Computed values

[DFT-LDA] GaInN5Y3 [R3m]: computed VBM–CBM gap = 1.18 eV
[GGA-PBEsol] K2PbCuCl6 [Fm-3m]: computed VBM–CBM gap = 0.00 eV
[HSE06@PBE] dolomite-type Mg0.5Cd0.5CO3, -1.5% isotropic strain within the (0001) plane: computed VBM–CBM gap = 5.45 eV
[GLLB-SC] ordered Mg0.5Zn0.5O [C2], +1.5% uniaxial strain parallel to [010]: computed VBM–CBM gap = 4.18 eV [lab value: Mg0.5Zn0.5O (alloy, P63mc): band gap = 4.5 eV (film)]